DFT results

AgFeP in P$\bar{6}$2m, hexagonal / DFT-PBE / volume 15.0 Å³ per atom
InGa$_3$N$_4$ in Pm, monoclinic / RPBE / volume 13.2 Å³ per atom
GeSiO$_4$ in Cmmm, orthorhombic, -0.8% biaxial strain in the (001) plane / rigid-ion Morse (force field) / volume 8.8 Å³ per atom
Ni$_3$PdSi$_4$ in Pm, monoclinic, +2.4% uniaxial strain along [010] / DFT-PBEsol / volume 12.6 Å³ per atom
InBPSb in Pmm2 / DFT (r2SCAN) / volume 21.5 Å³ per atom
Cd$_4$Zn$_2$SSe$_5$ in P3m1, trigonal, -1% biaxial strain in the (0001) plane / MACE-MPA-0 (machine-learned potential) / volume 27.0 Å³ per atom
HfCoSi in F$\bar{4}$3m, cubic / PET-OMat-S (machine-learned potential) / volume 16.1 Å³ per atom
BaSr$_2$Ta$_3$O$_9$ in Cmmm, orthorhombic / MACE-MPA-0 (machine-learned potential) / volume 13.6 Å³ per atom
Sn2GeSi in Pmm2 / GFN1-xTB (tight binding) / volume 27.6 Å³ per atom
zincblende InSb / RPBE / volume 37.9 Å³ per atom [experiment: volume 34.12 Å³/atom (diffraction)]
ZrMoN$_2$ in P$\bar{3}$m1, trigonal / PET-OMAD-S (machine-learned potential) / volume 10.8 Å³ per atom
KLaNb$_2$O$_6$ in P4/mmm, tetragonal / MACE-MPA-0 (machine-learned potential) / volume 13.5 Å³ per atom
W$_2$Mo$_2$S$_7$Se in Cm, monoclinic, -0.5% uniaxial strain along [001] / PBE+D3(BJ) / volume 17.6 Å³ per atom
Ti$_3$SiO$_8$ in C2/m, monoclinic, -1% biaxial strain in the (001) plane / DFT-PBEsol / volume 9.6 Å³ per atom
HfZr$_3$O$_8$ in Pmm2, orthorhombic, +0.5% biaxial strain in the (010) plane / DFT (r2SCAN) / volume 11.3 Å³ per atom
InGaPSb in P3m1, trigonal, +0.8% biaxial strain in the (0001) plane / DFT-PBE / volume 28.7 Å³ per atom
WN in P6$_3$mc, hexagonal / DFT (r2SCAN) / volume 11.7 Å³ per atom [experiment: WN (P-6m2): volume 10.23 Å³/atom (diffraction)]
Ge3Si5 in Cmm2, -1.6% uniaxial strain along [010] / DFT (r2SCAN) / volume 20.8 Å³ per atom
RuCoNi in P3m1, +2% biaxial strain in the (0001) plane / DFT-PBEsol / volume 11.9 Å³ per atom
VSi$_2$ in I4/mmm, tetragonal / DFT-PBEsol / volume 12.5 Å³ per atom [experiment: VSi2 (P6422): volume 12.82 Å³/atom (diffraction)]
Ti3Hf2C2N3 in I4/mmm, +0.8% biaxial strain in the (001) plane / optB86b-vdW / volume 10.9 Å³ per atom
K$_2$MnPI in Ima2, orthorhombic, +3% biaxial strain in the (100) plane / MACE-MPA-0 (machine-learned potential) (remark: not the ground state) / volume 34.5 Å³ per atom
TiCoGe in P$\bar{6}$2m, hexagonal, +1.5% biaxial strain in the (0001) plane / DFT-PBE / volume 13.9 Å³ per atom
InGaN$_2$ in R3m, rhombohedral / PET-OMAD-S (machine-learned potential) / volume 13.4 Å³ per atom
Rb in I41/amd / r2SCAN+D4 / volume 96.2 Å³ per atom [experiment: Rb (Im-3m): volume 87.10 Å³/atom (5 K, diffraction)]
ScTe in Fm$\bar{3}$m, cubic / DFT (r2SCAN) / volume 25.6 Å³ per atom [experiment: ScTe (P63/mmc): volume 24.71 Å³/atom (293 K, diffraction)]
1T-TaSe$_2$, -3% biaxial strain in the (0001) plane / PBE+D3(BJ) / volume 20.0 Å³ per atom [experiment: unstrained TaSe2 (P63/mmc): volume 21.75 Å³/atom (diffraction)]
Hg$_2$STe in P3m1, trigonal / DFT (r2SCAN) / volume 30.7 Å³ per atom
Sr$_2$CoWS$_6$ in Fm$\bar{3}$m, cubic, at 8 GPa / PET-OMat-S (machine-learned potential) / volume 19.0 Å³ per atom
Cu2NiSnSe4 in I-4, +1% biaxial strain in the (110) plane / DFT-PBEsol / volume 21.6 Å³ per atom
Ta$_3$Nb$_3$AsP$_5$ in Cm, monoclinic, -2.4% uniaxial strain along [001] / DFT-PBEsol / volume 15.6 Å³ per atom
Hf$_3$Nb$_2$O$_{10}$ in I4/mmm, tetragonal / DFT (r2SCAN) / volume 10.5 Å³ per atom